Calculated properties

When CsCl-type RhIn (space group Pm-3m) is calculated with DFT-r2SCAN, the average DOS within approximately ±0.2 eV of the Fermi level is 0.529 states/eV per atom, the mean magnitude of the group velocity on the Fermi surface is 4.242 10⁵ m/s, the isotropically averaged Drude plasma energy is 5.069 eV and the orientationally averaged ρλ figure of merit is 13.12 10⁻¹⁶ Ω m². When AuAg (space group P4/mmm) is calculated with DFT-PBEsol, the B0 is 148 GPa. When caesium hexachlorogermanate (space group Fm-3m) is calculated with HSE06@PBE, the calculated energy gap is 3.52 eV. When MoRuN (space group P4/nmm) (in the unit cell of TaRuN) is calculated with DFT-r2SCAN, the mean nearest-neighbour distance is 2.093 Å and the Mo-site bond length averaged over the 5 nearest neighbours is 2.167 Å. As measured, Mg0.5Zn0.5O (alloy) has a band gap of 4.5 eV (film). We ran HSE06@PBE on MgZnO2 (space group R3m) (+1.5% biaxial strain in the (0001) plane) and found that its calculated energy gap is 3.42 eV. We ran DFT-r2SCAN on W3Nb (space group Pm-3m) and found that its enthalpy of formation is 0.55 eV atom⁻¹. When MgCdTe2 (space group Cm) is calculated with DFT-PBE, the calculated energy gap is 1.41 eV. When AuSn2 (Pbca) is measured, the volume is 23.88 Å³/atom (diffraction). We ran DFT-PBEsol on AuSn2 (space group Fm-3m) and found that its volume is 24.8 A^3/atom. We ran BLYP on CuAgBr2 (space group P4/mmm) (remark: doubtful: it includes the strain energy of another functional's geometry) and found that its ΔE_mix vs. Fm-3m AgBr and Fm-3m CuBr is 31.03 meV/atom. We ran DFT-r2SCAN on Ta2RuCu (space group I4/mmm) and found that its enthalpy of formation is -0.09 eV atom⁻¹. When Li2InGaTe4 (space group I-4) is calculated with PBEsol+D3(BJ), the mh* (harmonic average over directions) is 0.363 m₀. We ran DFT-PBEsol on B2NAs (space group P-4m2) (uniaxial strain ∥ [110]: +3%) and found that its volume is 9.6 A^3/atom. We ran PET-MAD-S 1.6 (machine-learned potential) on Cu3AsS4 (space group I-42m) and found that its lowest optical phonon frequency at Γ (imaginary shown as negative) is 78.66 cm⁻¹. When SrIn4 (space group I4/mmm) is calculated with DFT-r2SCAN, the volume is 29.2 A^3/atom. We ran DFT-PBEsol on AgCu2Al (space group P-6m2) and found that its basal-plane ρλ is 7.716 10⁻¹⁶ Ω m² and its c-axis resistivity–mean free path product is 9.114 10⁻¹⁶ Ω m². When MgZnSe2 (space group P3m1) (+2% biaxial strain in the (0001) plane, other dimensions held) is calculated with MS2, the conduction-band effective mass is 0.15 m₀. When Al2PAs (space group P3m1) is calculated with DFT-PBEsol, the calculated lowest direct band-gap energy E_dir is 1.871 eV. We ran PBE0@PBE on RbSnAs (space group P63mc) (remark: doubtful: the step to a band edge, which was taken from another method's bands, may not hold here) and found that its calculated energy gap is 0.96 eV. We ran DFT-PBEsol on zinc-blende GaSb (space group F-43m) (-0.75% biaxial strain in the (110) plane) (remark: doubtful) and found that its perpendicular strain ε⊥ along the (110) normal is 0.259 %. When HfNbC2 (space group I41/amd) is calculated with DFT (LDA), the enthalpy of formation is -0.85 eV atom⁻¹. When ScInAlN3 (space group P3m1) is calculated with GW (G0W0 from PBEsol), the calculated energy gap is 2.95 eV. When L12 ScGa3 (space group Pm-3m) (-2.25% biaxial strain in the (111) plane, other dimensions held) is calculated with DFT-PBE (remark: doubtful), the mean magnitude of the group velocity on the Fermi surface is 6.119 10⁵ m/s. We ran WC on TaMo2N3 (space group P-62m) and found that its volume is 10.3 A^3/atom. We ran DFT-r2SCAN on Ti2Cd (space group I4/mmm) and found that its average DOS within approximately ±0.2 eV of the Fermi level is 0.533 states/eV per atom, its mean magnitude of the group velocity on the Fermi surface is 3.018 10⁵ m/s, its isotropically averaged Drude plasma energy is 3.325 eV, its ab-plane unscreened plasma frequency is 3.466 eV, its ħω_p,c is 3.021 eV and its orientationally averaged ρλ figure of merit is 19.05 10⁻¹⁶ Ω m².